Fe2P-type Pt2Ge, (10-10) slab, 5.9 Å slab / r²SCAN / D(E) averaged from about 0.2 eV below to about 0.2 eV above E_F 0.452 states/eV per atom
MoSi2, film, in (001) orientation,, thickness ≈ 8 Å, Al substituted for the outermost Si / GGA-PBEsol (remark: doubtful) / D(E) averaged from about 0.2 eV below to about 0.2 eV above E_F 0.727 states/eV per atom
Cu2Sb in P4/nmm / GGA-PBEsol / D(E) averaged from about 0.2 eV below to about 0.2 eV above E_F 0.319 states/eV per atom
ZrSi2 in #63, (001) slab, 7.3 Å slab / GGA-PBE (remark: doubtful) / D(E) averaged from about 0.2 eV below to about 0.2 eV above E_F 0.384 states/eV per atom
BaNiS2 in #129, (100) slab, 8.7 Å slab / GGA-PBE (remark: doubtful) / D(E) averaged from about 0.2 eV below to about 0.2 eV above E_F 0.767 states/eV per atom
NiCu2 in #71, (100) slab, 6.2 Å slab / GGA-PBEsol / D(E) averaged from about 0.2 eV below to about 0.2 eV above E_F 0.789 states/eV per atom
Zr3Ru3VSi2 in #189, (10-10) slab, 11.5 Å slab / r²SCAN / D(E) averaged from about 0.2 eV below to about 0.2 eV above E_F 0.777 states/eV per atom
BiPd in P63/mmc, (11-20) surface, 8.6 Å film / GGA-PBE / D(E) averaged from about 0.2 eV below to about 0.2 eV above E_F 0.545 states/eV per atom
D03 Fe3Ga / GGA-PBEsol / D(E) averaged from about 0.2 eV below to about 0.2 eV above E_F 0.811 states/eV per atom / mean Fermi speed 2.583 10⁵ m/s / spin polarization near the Fermi level -41.53 % / maximum spin magnetic moment on a single atom 2.365 Bohr magnetons; vs experiment: ordered moment = 1.7 μB (for Fe)
NiAl, film, in (110) orientation,, thickness ≈ 8 Å, Ge substituted for the outermost Al / DFT-LDA / D(E) averaged from about 0.2 eV below to about 0.2 eV above E_F 0.555 states/eV per atom
BaTaS3 in #194, (10-10) slab, 6.0 Å slab / GGA-PBE (remark: doubtful) / D(E) averaged from about 0.2 eV below to about 0.2 eV above E_F 0.295 states/eV per atom
GeSb2Se4 in #166, (11-20) slab, 9.6 Å slab / r²SCAN (remark: doubtful: the cell's symmetry or starting geometry may have kept it from a lower structure) / D(E) averaged from about 0.2 eV below to about 0.2 eV above E_F 0.266 states/eV per atom
Pt3Au in #221, (111) slab, 11.6 Å slab / GGA-PBE (remark: doubtful) / D(E) averaged from about 0.2 eV below to about 0.2 eV above E_F 1.076 states/eV per atom
HfZrC2 in #166 / GGA-PBE / D(E) averaged from about 0.2 eV below to about 0.2 eV above E_F 0.146 states/eV per atom
SnTe2 in #205, (001) slab, 11.2 Å slab / r²SCAN / D(E) averaged from about 0.2 eV below to about 0.2 eV above E_F 0.348 states/eV per atom
HfNi2Si2 in #139, (100) slab, 5.6 Å slab / RPBE / D(E) averaged from about 0.2 eV below to about 0.2 eV above E_F 0.777 states/eV per atom